alpha-As2Te3 [C2/m] / HSE06+D3(BJ) / calculated energy band gap 0.8 eV; vs measured: band gap 0.43 eV
MnSe [P63/mmc] / CHGNet 0.3.0 (machine-learned potential) (remark: not the ground state; doubtful: it relaxed to a cell whose proportions differ from the given one's by over 8%) / elastic modulus C44 12.46 GPa / Poisson's ratio (Voigt–Reuss–Hill average) 0.379 / longitudinal acoustic velocity (polycrystalline average) 3.651 km s⁻¹ / isotropic aggregate V_S 1.613 km s⁻¹ / Debye temperature from elastic wave velocities 199.6 K; vs measured: MnSe (cubic, Fm-3m): Debye temperature 360 K
RbNaRuF6 [P312] / SevenNet-0 (machine-learned potential) / elastic modulus C44 10.66 GPa / Poisson's ratio (Voigt–Reuss–Hill average) 0.335 / longitudinal acoustic velocity (polycrystalline average) 3.230 km s⁻¹ / isotropic aggregate V_S 1.610 km s⁻¹ / Debye temperature from elastic wave velocities 202.3 K
LuZrSbO6 [P312] / HSE06+BSE / n at 589 nm including e–h interaction 2.129
Na2LiWO3H3 [R3] / PET-OMAD-S (machine-learned potential) / V/N 12 Å^3/atom
Al3In3Se2S4 [P1] / PET-OMAD-S (machine-learned potential) (remark: without LO-TO splitting) / top zone-centre optical mode 391 1/cm
Ca2CdZnO2S2 [P3m1] / r2SCAN+rVV10 / formation energy -2.0 eV atom⁻¹
V2CoSn [Immm] / PET-OMat-S (machine-learned potential) (remark: without LO-TO splitting) / top zone-centre optical mode 278 1/cm
M'-type GdTaO4 / hybrid DFT (HSE06) / calculated energy band gap 5.6 eV
KBa2O6I [R-3], uniaxial strain ε = +0.8% along [11-20] / HSE12s (remark: doubtful: the cells may differ in a second way, such as a distortion that only some of them made, so their differences needn't come from the stated change) / calculated smallest valence-to-conduction band gap at the same k-point 5.521 eV
Fe2CoGe [F-43m], -1% biaxial strain parallel to (110) / DFT (PBEsol) / V/N 11 Å^3/atom
Fe12Co3Ni [Pm-3m] / DFT (r2SCAN) / formation energy -0.1 eV atom⁻¹
Hf2Se [P63/mmc] / DFT (r2SCAN) / incompressibility 124 GPa
Li2BaGeSTeSe2 [Cm] / hybrid DFT (HSE06) / average distance from the Ge site to its 4 nearest neighbors 2.376 Å
Ti3Sn [Pm-3m], -2.4% biaxial strain parallel to (110) / DFT (r2SCAN) / D(E) averaged from about 0.2 eV below to about 0.2 eV above E_F 1.218 states/eV per atom / E_strain 16.78 meV/atom / average of the two in-plane principal stresses (tension taken as positive) -6.335 GPa
YAsTe [Pnma] / DFT (r2SCAN) (remark: doubtful) / reflectance at 589 nm 42.02 % / k (589 nm) 1.842